Calculated properties

HSE03 run on Pb3ZnSTe2Se (Pm), +1.2% uniaxial strain along [001] finished: calculated minimum direct band gap = 1.136 eV
DFT (PBEsol) run on In3Al2AsSb4 (R3m), +2% biaxial strain in the (10-10) plane (remark: without LO-TO splitting) finished: highest-frequency Γ mode without LO–TO splitting = 333 cm⁻¹
hybrid DFT (HSE06) run on ZnCdHgAsI3 (Pm) finished: calculated Eg = 1.7 eV
SevenNet-0 (machine-learned potential) run on Cu3Au-type HfPt3, -0.75% biaxial strain in the (001) plane finished: volume per atom = 16 Å³/atom [observed: unstrained HfPt3 (P63/mmc): volume 15.83 Å³/atom (diffraction)]
PBEsol+SOC run on Ca-Al-Sn compound Ca3Al4Sn2 (P-62m) (remark: doubtful) finished: electronic density of states near the Fermi level (within about 0.2 eV) = 0.327 states/eV per atom
PET-OMAD-S (machine-learned potential) run on beta-CsSiH3 finished: G_VRH = 5.29 GPa, polycrystalline Young's modulus (Hill) = 13.44 GPa, VRH Poisson's ratio = 0.271, longitudinal sound speed in the polycrystalline material = 2.448 km/s, vt (polycrystal) = 1.373 km/s, Debye characteristic temperature from elastic data = 169.2 K
DFT (r2SCAN) run on Na2ZnSnSTe3 (Cm) finished: volume per atom = 33 Å³/atom
DFT (r2SCAN) run on Mn-Rh compound Mn3Rh (Pm-3m) finished: electronic density of states near the Fermi level (within about 0.2 eV) = 1.358 states/eV per atom, mean magnitude of the group velocity on the Fermi surface = 3.322 10⁵ m/s